Calculated properties

DFT (PBE) gives ScTaRu2Si2 (Pmn21) a lattice parameter a of 4.010 Å, a unit-cell edge length b of 6.304 Å and a c of 7.296 Å.
DFT (PBEsol) predicts that V substituting for Zr in cubic BaZrO3 (Pm-3m) (1 in 8) has a lattice parameter a of 4.164 Å, a mean dopant-site bond length (CN = 6) of 1.998 Å and a volume change per atom of -1.914 %.
DFT (r2SCAN) predicts that monoclinic Al2GeSiO7 (No. 8) has a lattice parameter a of 6.348 Å, a unit-cell edge length b of 7.811 Å and a c of 4.915 Å.
DFT (PBEsol) predicts that the Ge_N defect in tetragonal GaN (No. 119) (-2.4% biaxial strain in the (001) plane, 1/16 doping) has a lattice parameter a of 3.103 Å, a c of 4.777 Å, a mean dopant-site bond length (CN = 4) of 2.251 Å and a volume change per atom of 3.539 %.
DFT (PBEsol) predicts that an ultrathin sheet of BiSb3Se2Te4 has a lattice parameter a of 4.173 Å, a unit-cell edge length b of 7.235 Å and a geometric thickness (center to center of the outermost atoms) of 7.088 Å.
DFT (PBE) predicts that P substituting for Se (next to 4 Ga and 2 In) in InGaSe2 (P4/mmm) (1 in 16) has a lattice parameter a of 4.092 Å, a c of 5.650 Å, a mean dopant-site bond length (CN = 6) of 2.689 Å and a volume change per atom of -0.719 %.
DFT (PBE) predicts that the In_Si defect in hexagonal ordered Si0.5Ge0.5 (No. 187) (sublattice concentration 1/18) has a lattice parameter a of 3.967 Å, a c of 6.579 Å, a mean dopant-site bond length (CN = 4) of 2.578 Å and a volume change per atom of 1.578 %.
DFT (PBEsol) gives MnP-type CrP a lattice parameter a of 5.280 Å, a unit-cell edge length b of 3.017 Å and a c of 5.890 Å. Measurements on it find a = 5.366, b = 3.13, c = 5.94 Å (diffraction, on the paper's own axes).
DFT (r2SCAN) gives HfTiSi3Ge (Cm) a lattice parameter a of 7.239 Å, a unit-cell edge length b of 7.250 Å and a c of 7.369 Å.
DFT (r2SCAN) predicts that trigonal ZnMg2O3 (No. 164) has a lattice parameter a of 2.989 Å and a c of 7.303 Å.
rev-vdW-DF2 predicts that trigonal Ge2As2Te5 (No. 164) has a lattice parameter a of 4.149 Å and a c of 16.68 Å. Measurements on it find a = 4.084, c = 17.01 Å (trigonal).
DFT (PBE) gives the P_Se defect (4-fold site) in a sheet of ZrSe3 (sublattice concentration 1/24) a lattice parameter a of 3.750 Å, a unit-cell edge length b of 5.456 Å, a geometric thickness (center to center of the outermost atoms) of 6.273 Å, a mean dopant-site bond length (CN = 4) of 2.769 Å and a change in the in-plane area per atom of -1.272 %.
r2SCAN+D3(BJ) predicts that trigonal HfSeTe (No. 156) has a lattice parameter a of 3.856 Å, a c of 6.502 Å, a crystal density of 7.635 g/cc, a mean distance to the closest neighbouring atom of 2.734 Å and a mean layer spacing of 6.503 Å.
DFT (PBEsol) gives Cl substituting for Se in ZnHgSSe (Pmm2) (under +3% of biaxial strain in the (001) plane ({001} on the underlying tetragonal axes), 12.5% Cl) a lattice parameter a of 4.137 Å, a unit-cell edge length b of 4.195 Å, a c of 5.650 Å, a mean dopant-site bond length (CN = 4) of 2.774 Å and a volume change per atom of 1.334 %.
DFT (PBEsol) predicts that Mn substituting for Fe in bcc Fe (Im-3m) (1 in 32) has a lattice parameter a of 2.787 Å, a mean dopant-site bond length (CN = 8) of 2.405 Å and a volume change per atom of -0.009 %.
DFT (PBE) gives cubic PdSe2 a lattice parameter a of 6.270 Å.